Q: What does r2SCAN give for zinc-blende gallium nitride [F$\bar{4}$3m, #216]?
A: The cell volume per atom is 11 Å³ per atom.
Experimentally, GaN (P63mc) has a volume of 11.52 Å³/atom (diffraction).

Task: estimate the PBE result for NaLiNb2O6 [R3] (+2% biaxial strain in the (0001) plane).
Answer: calculated E$_g$ 3.0 eV

Q: What does PBE give for C54-titanium disilicide (-1.6% biaxial strain in the (010) plane)?
A: The calculated E$_g$ is 0.0 eV.
When unstrained TiSi2 (face-centred orthorhombic, Fddd) is measured, the band gap is 0 eV (a metal, no gap).

Q: What does SevenNet-0 (machine-learned potential) give for Ti$_3$Ta$_3$C$_4$Si$_2$ [P3m1, #156] (+4.5% biaxial strain in the (10-10) plane)?
A: The cell volume per atom is 13 Å³ per atom.

Q: What does GW (G0W0@PBE) give for rock-salt rubidium fluoride [Fm$\bar{3}$m, #225]?
A: The calculated E$_g$ is 8.8 eV.
When it is measured, the band gap is 10.3 eV (rock salt, mostly low-temperature values).

Task: estimate the HSE06@PBE result for In$_4$GaAlP$_6$ [Cm, #8].
Answer: calculated lowest direct bandgap 1.782 eV

Task: estimate the LDA result for GeSc2Se2Te2 [Imm2] (-3% biaxial strain in the (001) plane).
Answer: cell volume per atom 23 Å³ per atom

Task: estimate the r2SCAN result for Ag$_2$CoSi$_2$O$_6$ [Fdd2, #43].
Answer: calculated gap between occupied and unoccupied bands at the sampled k-points (may overestimate the band gap, reported as 0 below 0.1 eV) 1.07 eV

Q: What does GFN1-xTB (tight binding) give for Ga$_4$P$_2$AsSb [Amm2, #38] (-1.5% uniaxial strain along [100])?
A: The E$_{strain}$ is 1.487 meV/atom and the σ (uniaxial, tension positive) is -1.344 GPa.

Q: What does PBE+D3(BJ) give for CdPTe$_3$ [C2/m, #12] (+1.2% biaxial strain in the (001) plane)?
A: The lattice parameter a is 7.049 Å, the b-axis length is 12.21 Å, the c lattice constant is 7.403 Å, the mass density is 5.771 g cm⁻³, the mean nearest-neighbour (NN) spacing is 2.531 Å and the min. Cd–1NN distance is 3.007 Å.

Q: What does mBJ+SOC give for K$_2$Sn$_2$Se$_5$ [C2/c, #15]?
A: The average electron effective mass is 0.35 m_e.

Task: estimate the PET-OMAD-S+D3(BJ) (machine-learned potential) result for Ge$_2$SiN$_4$ [P2$_1$/m, #11] (+2.4% biaxial strain in the (001) plane, other dimensions held).
Answer: E$_{strain}$ 19.12 meV/atom and avg. in-plane stress (+ = tension) 10.54 GPa

Q: What does CHGNet 0.3.0 (machine-learned potential) give for lithium hexafluoromanganate(IV) [P4$_2$/mnm, #136]?
A: The cell volume per atom is 11 Å³ per atom.
When Li2MnF6 (P-3m1) is measured, the volume is 10.44 Å³/atom (diffraction).

Q: What does HSE06@PBE give for hafnium oxide [P4$_2$/nmc, #137] (+0.5% uniaxial strain along [001])?
A: The calculated E$_g$ is 6.5 eV.
Measurements on unstrained HfO2 (phase not stated) find a band gap of 5.6 eV.

Q: What does PBE give for wurtzite InSb [P63mc]?
A: The bulk modulus is 38 GPa.
As measured, InSb (zincblende, F-43m) has a bulk modulus of 47 GPa.

Task: estimate the rSCAN result for barium iron tantalate [P4/mmm, #123] (remark: not the ground state).
Answer: net magnetization 0.5 μB per atom